{"compound": "Mn2BaAs2", "space_group": "I4/mmm, No. 139", "system": "at p = 20 GPa", "method": "PW91", "N(E) within ~0.2 eV of EF [states/eV per atom]": 0.620, "spin polarisation of the electronic states near the Fermi level [%]": -5.73, "largest single-site spin moment (m_max) [μ_B]": 1.562, "observed": "Mn2BaAs2 (tetragonal ThCr2Si2-type, I4/mmm) at ambient pressure: ordered moment 3.88 μB (for Mn, 10 K, neutron powder diffraction)"}